DFT results

RhNb in P2/m was studied in r2SCAN, where its volume equals 15.7 Å³/atom. In the lab, RhNb (P4/mmm) shows a volume of 15.38 Å³/atom (diffraction).
Within HSE06, SnIn₂As in P6₃/mmc is found to have a volume of 25.8 Å³/atom.